Calculated properties

intermetallic VPdAu (space group Ama2) by DFT (r2SCAN) → atomic volume 16 Å3/atom
Ti5W3In2 (space group P63/mmc) by DFT (r2SCAN) → atomic volume 18 Å3/atom
niobium germanide NbGe<sub>3</sub> (space group P2<sub>1</sub>/c) by DFT (r2SCAN) → atomic volume 19 Å3/atom
yttrium oxide Y<sub>3</sub>O<sub>4</sub> (space group C2/m) by DFT (r2SCAN) → atomic volume 15 Å3/atom
CdZn4O5 (space group Pca21) by DFT (r2SCAN) → atomic volume 13 Å3/atom
strontium zirconium oxide (space group C2/c) by DFT (r2SCAN) → atomic volume 18 Å3/atom [measured: SrZrO3 (Pnma): volume 13.79 Å³/atom (diffraction)]
Li<sub>4</sub>Lu<sub>7</sub>HfTa<sub>4</sub>O<sub>23</sub>N (space group P1) by DFT (r2SCAN) → atomic volume 13 Å3/atom
vanadium nickel phosphide VNi<sub>3</sub>P<sub>3</sub> (space group Pnma) by r2SCAN+rVV10 → atomic volume 12 Å3/atom
lanthanum platinum niobium oxide LaPtNbO<sub>6</sub> (space group P2<sub>1</sub>/c) by DFT (r2SCAN) → atomic volume 13 Å3/atom
strontium zinc antimonide SrZnSb<sub>3</sub> (space group C2/m) by DFT (r2SCAN) → atomic volume 30 Å3/atom
Zr<sub>3</sub>B<sub>2</sub>P<sub>8</sub>O<sub>24</sub>F<sub>10</sub> (space group P-1) by r2SCAN+rVV10 → atomic volume 13 Å3/atom
Na<sub>2</sub>MgMn<sub>2</sub>P<sub>2</sub>F<sub>2</sub> (space group P-3m1) by DFT (r2SCAN) → atomic volume 17 Å3/atom
aluminum molybdenum oxide Al<sub>2</sub>Mo<sub>4</sub>O<sub>9</sub> (space group P-3c1) by hybrid DFT (HSE06) → atomic volume 10 Å3/atom
Cu<sub>3</sub>Pt<sub>2</sub>AlIr<sub>6</sub>S<sub>16</sub> (space group I-42m) by hybrid DFT (HSE06) → atomic volume 17 Å3/atom
TiRuTeO<sub>7</sub> (space group P2<sub>1</sub>/c) by r2SCAN+rVV10 → atomic volume 11 Å3/atom
manganese iron indium oxide MnFeIn<sub>2</sub>O<sub>6</sub> (space group R3m) by r2SCAN+U → atomic volume 12 Å3/atom